Simulation summary

AlB2-type ZrB2, under biaxial strain of -0.5% in the (10-10) plane | r²SCAN | cell volume per atom: 10 A^3/atom; vs observed: unstrained ZrB2 (P6/mmm): volume 10.18 Å³/atom (diffraction)
RbAgSi2 (space group P4/mmm) | r²SCAN+D3(BJ) | CBM effective mass: 0.51 mₑ
Ta2IrAl3 (space group P63/mmc) | mBEEF | formation energy from the elements: -0.6 eV atom⁻¹
Mo3W3Pt2 (space group R32) | EAM (force field) | lowest ω_opt(Γ) (< 0 if imaginary): 94.52 cm^-1